Simulation summary

crystal, space group, system, theory, remark, result, lab value
cubic lithium sulfide, -, "ε_[111] = -3%, uniaxial", PBEsol, -, "energy relative to the unstrained cell 3.850 meV/atom; uniaxial stress, positive in tension -2.551 GPa", -
tetragonal CHfN2Nb2, I4/mmm, -, r²SCAN, -, "density of states within about 0.2 eV of the Fermi level 0.393 states/eV per atom; Drude plasma energy (mean over directions) 7.381 eV; Drude plasma energy (in the basal plane) 8.372 eV; Drude plasma energy (along c) 4.822 eV; resistivity times mean free path, ρλ (mean over directions) 7.403 10⁻¹⁶ Ω m²; resistivity times mean free path, ρλ (in the basal plane) 6.002 10⁻¹⁶ Ω m²", -
trigonal C2SiZr, P3m1, -, MACE-MPA-0 (machine-learned potential), -, elastic constant C44 12.97 GPa; Poisson's ratio (Hill average) 0.409; longitudinal speed of sound in a polycrystal 6.432 km/s; transverse speed of sound in a polycrystal 2.529 km/s; elastic Debye temperature 358.9 K, -
rhombohedral C2HfTiW, R3m, lattice parameters set to HfVWC2 values, r²SCAN+SOC, -, density of states within about 0.2 eV of the Fermi level 0.224 states/eV per atom, -
stishovite (SiO2), P42/mnm, at 4 GPa, PBEsol, -, bulk modulus 312 GPa, "SiO2 (stishovite (rutile), P42/mnm) at ambient pressure: bulk modulus 300 GPa (piston displacement)"
hexagonal AsAuBa, P-6m2, -, PBEsol, -, energy of formation -0.94 eV per atom, -
monteponite (cadmium oxide), -, "(111) biaxial strain, ε = +0.75%", SevenNet-0 (machine-learned potential), without LO-TO splitting, top optical phonon 234 cm⁻¹, "unstrained CdO (rocksalt, Fm-3m): highest zone-centre phonon 262 cm⁻¹ (infrared measurements)"
Zn2STe, P-4m2, -, PBEsol, -, bulk modulus 62 GPa, -